Computed values

PBE+D3 gives TiOCl (Pmmn) an isotropic modulus of rigidity of 32.1 GPa, an E<sub>iso</sub> of 76.9 GPa, an isotropic transverse contraction ratio of 0.197, an elastic stiffness coefficient c<sub>11</sub> of 150 GPa, an elastic stiffness coefficient c<sub>12</sub> of 7.2 GPa and an elastic stiffness coefficient c<sub>13</sub> of 16.4 GPa.

DFT-PBE predicts that H-phase Ti<sub>2</sub>CS has an isotropic modulus of rigidity of 133 GPa, an E<sub>iso</sub> of 321 GPa, an isotropic transverse contraction ratio of 0.203, an elastic stiffness coefficient c<sub>11</sub> of 332 GPa, an elastic stiffness coefficient c<sub>12</sub> of 96.7 GPa and an elastic stiffness coefficient c<sub>13</sub> of 102 GPa. In the lab, it shows a shear modulus of 129 GPa (polycrystal, sound velocity), a Young's modulus of 316 GPa (polycrystal) and a Poisson's ratio of 0.16 (211 MAX phase).

optB88-vdW predicts that calcite (calcium carbonate) has an isotropic modulus of rigidity of 33.5 GPa, an E<sub>iso</sub> of 88.5 GPa, an isotropic transverse contraction ratio of 0.321, an elastic stiffness coefficient c<sub>11</sub> of 160 GPa, an elastic stiffness coefficient c<sub>12</sub> of 64.8 GPa and an elastic stiffness coefficient c<sub>13</sub> of 60.4 GPa. When CaCO3 (R-3c) is measured, the shear modulus is 32.8 GPa (Brillouin spectroscopy), the Young's modulus is 84 GPa (calcite, polycrystal, quasi-isotropic average), the Poisson's ratio is 0.32 (calcite), the C11 is 148.06 GPa (calcite, single crystal, 300 K), the C12 is 53.9 GPa (calcite) and the C13 is 53.4 GPa (calcite, single crystal, 298 K).

revTPSS gives calcite-type cobalt carbonate an isotropic modulus of rigidity of 57.7 GPa, an E<sub>iso</sub> of 150 GPa, an isotropic transverse contraction ratio of 0.303, an elastic stiffness coefficient c<sub>11</sub> of 252 GPa, an elastic stiffness coefficient c<sub>12</sub> of 110 GPa and an elastic stiffness coefficient c<sub>13</sub> of 80.9 GPa.

PBE+D3 predicts that Mn2Al3Si3O11(OH)3 (P21/m) (remark: D3 may have made this false) has an isotropic modulus of rigidity of 77.6 GPa, an E<sub>iso</sub> of 196 GPa, an isotropic transverse contraction ratio of 0.262, an elastic stiffness coefficient c<sub>11</sub> of 218 GPa, an elastic stiffness coefficient c<sub>12</sub> of 89.9 GPa and an elastic stiffness coefficient c<sub>13</sub> of 81.8 GPa.

optB88-vdW predicts that B2 TiNi (Pm-3m) has an isotropic modulus of rigidity of 24.4 GPa, an E<sub>iso</sub> of 69.8 GPa, an isotropic transverse contraction ratio of 0.430, an elastic stiffness coefficient c<sub>11</sub> of 180 GPa, an elastic stiffness coefficient c<sub>12</sub> of 160 GPa and an elastic stiffness coefficient c<sub>13</sub> of 160 GPa. Experiment gives it a Young's modulus of 83 GPa (austenite), a Poisson's ratio of 0.33 (austenite), a C11 of 180 GPa (B2) and a C12 of 150 GPa (B2). Experiment gives TiNi (phase not stated) a shear modulus of 27 GPa (parent (austenite) phase).

AM05 predicts that mullite-type PbAlO(BO<sub>3</sub>) has an isotropic modulus of rigidity of 45.7 GPa, an E<sub>iso</sub> of 114 GPa, an isotropic transverse contraction ratio of 0.243, an elastic stiffness coefficient c<sub>11</sub> of 70.6 GPa, an elastic stiffness coefficient c<sub>12</sub> of 31.7 GPa and an elastic stiffness coefficient c<sub>13</sub> of 74.1 GPa.

revPBE+D3 predicts that EuIrGe<sub>3</sub> (I4mm) has an isotropic modulus of rigidity of 46.9 GPa, an E<sub>iso</sub> of 122 GPa, an isotropic transverse contraction ratio of 0.305, an elastic stiffness coefficient c<sub>11</sub> of 172 GPa, an elastic stiffness coefficient c<sub>12</sub> of 53.4 GPa and an elastic stiffness coefficient c<sub>13</sub> of 79.2 GPa.

r2SCAN+rVV10 gives Bi12GeO20 (I23) an isotropic modulus of rigidity of 36.8 GPa, an E<sub>iso</sub> of 93.6 GPa, an isotropic transverse contraction ratio of 0.272, an elastic stiffness coefficient c<sub>11</sub> of 140 GPa, an elastic stiffness coefficient c<sub>12</sub> of 32.6 GPa and an elastic stiffness coefficient c<sub>13</sub> of 32.6 GPa. In experiments on it, the shear modulus is 32 GPa, the Young's modulus is 82 GPa, the Poisson's ratio is 0.28, the C11 is 128 GPa (single crystal, constant electric field) and the C12 is 30.5 GPa (single crystal, 300 K).

r2SCAN+rVV10 gives LaRu<sub>4</sub>Sb<sub>12</sub> (Im-3) an isotropic modulus of rigidity of 57.7 GPa, an E<sub>iso</sub> of 147 GPa, an isotropic transverse contraction ratio of 0.274, an elastic stiffness coefficient c<sub>11</sub> of 216 GPa, an elastic stiffness coefficient c<sub>12</sub> of 54.4 GPa and an elastic stiffness coefficient c<sub>13</sub> of 54.4 GPa. As measured, it has a C11 of 167.6 GPa (single crystal, 77 K, ultrasound).

vdW-DF3-opt2 predicts that perovskite potassium magnesium fluoride (Pm-3m) has an isotropic modulus of rigidity of 48.3 GPa, an E<sub>iso</sub> of 119 GPa, an isotropic transverse contraction ratio of 0.230, an elastic stiffness coefficient c<sub>11</sub> of 140 GPa, an elastic stiffness coefficient c<sub>12</sub> of 40.1 GPa and an elastic stiffness coefficient c<sub>13</sub> of 40.1 GPa. Measurements on it find a shear modulus of 48.86 GPa (perovskite, single crystal, 298 K, Hill average of single-crystal constants, ultrasonic pulse), a Poisson's ratio of 0.233 (cubic perovskite, 293 K, Hill average of single-crystal elastic constants, ultrasonic pulse), a C11 of 138.5 GPa (298 K, ultrasonic pulse superposition) and a C12 of 44.1 GPa (298 K, ultrasonic pulse superposition).

r2SCAN+D3 predicts that spinel MnV<sub>2</sub>O<sub>4</sub> (remark: D3 may have made this false) has an isotropic modulus of rigidity of 46.6 GPa, an E<sub>iso</sub> of 129 GPa, an isotropic transverse contraction ratio of 0.382, an elastic stiffness coefficient c<sub>11</sub> of 219 GPa, an elastic stiffness coefficient c<sub>12</sub> of 162 GPa and an elastic stiffness coefficient c<sub>13</sub> of 162 GPa.

optB86b-vdW gives sinoite (disilicon dinitride oxide) an isotropic modulus of rigidity of 92.3 GPa, an E<sub>iso</sub> of 218 GPa, an isotropic transverse contraction ratio of 0.179, an elastic stiffness coefficient c<sub>11</sub> of 276 GPa, an elastic stiffness coefficient c<sub>12</sub> of 57.5 GPa and an elastic stiffness coefficient c<sub>13</sub> of 39.2 GPa. In experiments on Si2ON2 (Cmc21), the shear modulus is 100 GPa (ceramic, extrapolated to zero porosity, MgO additive, ultrasonic phase comparison), the Young's modulus is 220 GPa (ceramic, hot-pressed) and the Poisson's ratio is 0.2 (polycrystal, 100% dense, ultrasonic pulse-echo overlap and resonance).

DFT (r2SCAN) predicts that half-Heusler HfCoSb has an isotropic modulus of rigidity of 92.2 GPa, an E<sub>iso</sub> of 231 GPa, an isotropic transverse contraction ratio of 0.252, an elastic stiffness coefficient c<sub>11</sub> of 305 GPa, an elastic stiffness coefficient c<sub>12</sub> of 80.6 GPa and an elastic stiffness coefficient c<sub>13</sub> of 80.6 GPa. In experiments on HfCoSb (F-43m), the Young's modulus is 192 GPa (half-Heusler, polycrystal, spark plasma sintered, PEM).

BLYP predicts that sellaite (magnesium fluoride) has an isotropic modulus of rigidity of 49.5 GPa, an E<sub>iso</sub> of 125 GPa, an isotropic transverse contraction ratio of 0.266, an elastic stiffness coefficient c<sub>11</sub> of 125 GPa, an elastic stiffness coefficient c<sub>12</sub> of 75.8 GPa and an elastic stiffness coefficient c<sub>13</sub> of 55.6 GPa. Measurements on it find a shear modulus of 54.7 GPa (298 K, ultrasonic pulse superposition), a Young's modulus of 142 GPa (polycrystal, 293 K, hot pressed), a Poisson's ratio of 0.28 (298 K), a C11 of 140.2 GPa (sellaite, single crystal), a C12 of 90 GPa (298 K, ultrasonic pulse superposition) and a C13 of 64.17 GPa (single crystal, 300 K).

optB86b-vdW predicts that tungsten tetraboride (WB<sub>4</sub>) (P6<sub>3</sub>/mmc) has an isotropic modulus of rigidity of 209 GPa, an E<sub>iso</sub> of 508 GPa, an isotropic transverse contraction ratio of 0.214, an elastic stiffness coefficient c<sub>11</sub> of 555 GPa, an elastic stiffness coefficient c<sub>12</sub> of 122 GPa and an elastic stiffness coefficient c<sub>13</sub> of 104 GPa.

DFT (r2SCAN) predicts that tephroite (manganese orthosilicate) has an isotropic modulus of rigidity of 50.7 GPa, an E<sub>iso</sub> of 135 GPa, an isotropic transverse contraction ratio of 0.328, an elastic stiffness coefficient c<sub>11</sub> of 163 GPa, an elastic stiffness coefficient c<sub>12</sub> of 94.3 GPa and an elastic stiffness coefficient c<sub>13</sub> of 87.7 GPa. When it is measured, the shear modulus is 54.6 GPa (ultrasonic resonance) and the Poisson's ratio is 0.314 (olivine, single crystal, 298 K, Hill average of single-crystal constants, resonance).

r2SCAN+rVV10 predicts that fcc platinum has an isotropic modulus of rigidity of 55.2 GPa, an E<sub>iso</sub> of 156 GPa, an isotropic transverse contraction ratio of 0.409, an elastic stiffness coefficient c<sub>11</sub> of 348 GPa, an elastic stiffness coefficient c<sub>12</sub> of 255 GPa and an elastic stiffness coefficient c<sub>13</sub> of 255 GPa. Measurements on it find a shear modulus of 61 GPa (polycrystal, 291 K, pure, cast), a Young's modulus of 170 GPa (polycrystal, wire), a Poisson's ratio of 0.38 (polycrystal, 295 K), a C11 of 346.7 GPa (cubic, single crystal) and a C12 of 251 GPa (cubic, single crystal, 298 K).

r2SCAN+D4 predicts that monazite neodymium phosphate has an isotropic modulus of rigidity of 64.1 GPa, an E<sub>iso</sub> of 165 GPa, an isotropic transverse contraction ratio of 0.288, an elastic stiffness coefficient c<sub>11</sub> of 279 GPa, an elastic stiffness coefficient c<sub>12</sub> of 73.7 GPa and an elastic stiffness coefficient c<sub>13</sub> of 76.9 GPa. In experiments on it, the shear modulus is 61 GPa (polycrystal) and the Young's modulus is 157 GPa (polycrystal).

r2SCANh gives terbium phosphate (TbPO<sub>4</sub>) (I4<sub>1</sub>/amd) an isotropic modulus of rigidity of 65.8 GPa, an E<sub>iso</sub> of 173 GPa, an isotropic transverse contraction ratio of 0.316, an elastic stiffness coefficient c<sub>11</sub> of 294 GPa, an elastic stiffness coefficient c<sub>12</sub> of 31.7 GPa and an elastic stiffness coefficient c<sub>13</sub> of 103 GPa.

r2SCAN+U predicts that rutile manganese(II) fluoride has an isotropic modulus of rigidity of 29.7 GPa, an E<sub>iso</sub> of 80.5 GPa, an isotropic transverse contraction ratio of 0.357, an elastic stiffness coefficient c<sub>11</sub> of 106 GPa, an elastic stiffness coefficient c<sub>12</sub> of 86.2 GPa and an elastic stiffness coefficient c<sub>13</sub> of 76.2 GPa. In the lab, it shows a shear modulus of 30.8 GPa (rutile, 298 K, Hill average from single-crystal elastic constants, ultrasonic pulse), a Poisson's ratio of 0.341 (rutile, 300 K, Hill average of single-crystal constants, pulse ultrasonic), a C11 of 100.2 GPa (rutile, single crystal, resonance frequency), a C12 of 79.7 GPa (295 K, average of earlier room-temperature measurements) and a C13 of 71 GPa (rutile, single crystal, resonance frequency).

SCAN gives titanium tin carbide MAX phase an isotropic modulus of rigidity of 102 GPa, an E<sub>iso</sub> of 250 GPa, an isotropic transverse contraction ratio of 0.222, an elastic stiffness coefficient c<sub>11</sub> of 286 GPa, an elastic stiffness coefficient c<sub>12</sub> of 90.0 GPa and an elastic stiffness coefficient c<sub>13</sub> of 79.0 GPa. In the lab, Ti2SnC (P63/mmc) shows a shear modulus of 83.9 GPa, a Young's modulus of 207.4 GPa and a Poisson's ratio of 0.24.

revTPSS gives diopside (CaMgSi2O6) (C2/c) an isotropic modulus of rigidity of 68.9 GPa, an E<sub>iso</sub> of 171 GPa, an isotropic transverse contraction ratio of 0.238, an elastic stiffness coefficient c<sub>11</sub> of 203 GPa, an elastic stiffness coefficient c<sub>12</sub> of 71.4 GPa and an elastic stiffness coefficient c<sub>13</sub> of 56.9 GPa. Measurements on CaMgSi2O6 (C2/c) find a shear modulus of 73 GPa (powder, ultrasonic interferometry), a Young's modulus of 165 GPa (diopside, polycrystal, quasi-isotropic average) and a Poisson's ratio of 0.252 (diopside, single crystal, 298 K, Hill average from single-crystal elastic constants, Brillouin scattering).

revPBE+D3 predicts that paraelectric antimony sulfoiodide has an isotropic modulus of rigidity of 17.0 GPa, an E<sub>iso</sub> of 42.0 GPa, an isotropic transverse contraction ratio of 0.237, an elastic stiffness coefficient c<sub>11</sub> of 45.4 GPa, an elastic stiffness coefficient c<sub>12</sub> of 14.3 GPa and an elastic stiffness coefficient c<sub>13</sub> of 9.5 GPa.

rev-vdW-DF2 predicts that Be4B (P4/nmm) has an isotropic modulus of rigidity of 150 GPa, an E<sub>iso</sub> of 331 GPa, an isotropic transverse contraction ratio of 0.104, an elastic stiffness coefficient c<sub>11</sub> of 372 GPa, an elastic stiffness coefficient c<sub>12</sub> of -13.0 GPa and an elastic stiffness coefficient c<sub>13</sub> of 57.7 GPa. When it is measured, the shear modulus is 135 GPa (ceramic, contains BeO and BeB2 impurities and some porosity) and the Poisson's ratio is 0.094 (ceramic, 1.5% voids).

r2SCAN+D3 predicts that huntite-type gadolinium iron borate has an isotropic modulus of rigidity of 56.5 GPa, an E<sub>iso</sub> of 154 GPa, an isotropic transverse contraction ratio of 0.359, an elastic stiffness coefficient c<sub>11</sub> of 335 GPa, an elastic stiffness coefficient c<sub>12</sub> of 192 GPa and an elastic stiffness coefficient c<sub>13</sub> of 112 GPa.

BLYP gives schreibersite (triiron phosphide) an isotropic modulus of rigidity of 55.1 GPa, an E<sub>iso</sub> of 148 GPa, an isotropic transverse contraction ratio of 0.338, an elastic stiffness coefficient c<sub>11</sub> of 198 GPa, an elastic stiffness coefficient c<sub>12</sub> of 136 GPa and an elastic stiffness coefficient c<sub>13</sub> of 119 GPa.

DFT-PBEsol predicts that zinc-blende CdS (F-43m) has an isotropic modulus of rigidity of 17.6 GPa, an E<sub>iso</sub> of 48.3 GPa, an isotropic transverse contraction ratio of 0.369, an elastic stiffness coefficient c<sub>11</sub> of 74.4 GPa, an elastic stiffness coefficient c<sub>12</sub> of 54.9 GPa and an elastic stiffness coefficient c<sub>13</sub> of 54.9 GPa. As measured, CdS (P63mc) has a Young's modulus of 42 GPa. As measured, CdS (hexagonal, P63mc) has a shear modulus of 15 GPa (293 K, polycrystal average from single-crystal data) and a Poisson's ratio of 0.38 (polycrystal, 293 K).

rev-vdW-DF2 gives orthorhombic chromium arsenide an isotropic modulus of rigidity of 73.4 GPa, an E<sub>iso</sub> of 175 GPa, an isotropic transverse contraction ratio of 0.190, an elastic stiffness coefficient c<sub>11</sub> of 182 GPa, an elastic stiffness coefficient c<sub>12</sub> of 67.9 GPa and an elastic stiffness coefficient c<sub>13</sub> of 63.4 GPa.

HSE06+D3 predicts that dhcp lanthanum (P6<sub>3</sub>/mmc) has an isotropic modulus of rigidity of 17.2 GPa, an E<sub>iso</sub> of 42.1 GPa, an isotropic transverse contraction ratio of 0.224, an elastic stiffness coefficient c<sub>11</sub> of 51.2 GPa, an elastic stiffness coefficient c<sub>12</sub> of 19.8 GPa and an elastic stiffness coefficient c<sub>13</sub> of 7.2 GPa. As measured, it has a shear modulus of 14.7 GPa (low reliability), a Young's modulus of 38 GPa (dhcp) and a Poisson's ratio of 0.28 (dhcp, 300 K).

DFT-PBE predicts that niobium (Nb) (Im-3m) has an isotropic modulus of rigidity of 27.7 GPa, an E<sub>iso</sub> of 78.8 GPa, an isotropic transverse contraction ratio of 0.423, an elastic stiffness coefficient c<sub>11</sub> of 246 GPa, an elastic stiffness coefficient c<sub>12</sub> of 134 GPa and an elastic stiffness coefficient c<sub>13</sub> of 134 GPa. As measured, Nb (Im-3m) has a shear modulus of 37.5 GPa (bcc, polycrystal, 298 K, commercial purity), a Young's modulus of 105 GPa (bcc), a Poisson's ratio of 0.397 (bcc), a C11 of 245 GPa (single crystal, 298 K) and a C12 of 134.5 GPa (bcc).

optB86b-vdW predicts that cobalt(II,III) oxide (Co<sub>3</sub>O<sub>4</sub>) (Fd-3m) has an isotropic modulus of rigidity of 80.6 GPa, an E<sub>iso</sub> of 215 GPa, an isotropic transverse contraction ratio of 0.335, an elastic stiffness coefficient c<sub>11</sub> of 310 GPa, an elastic stiffness coefficient c<sub>12</sub> of 171 GPa and an elastic stiffness coefficient c<sub>13</sub> of 171 GPa. As measured, it has a shear modulus of 83.7 GPa (polycrystal, 295 K, resonant ultrasound spectroscopy), a Young's modulus of 219 GPa (polycrystal, 295 K, resonant ultrasound spectroscopy) and a Poisson's ratio of 0.308 (polycrystal, 295 K, resonant ultrasound spectroscopy).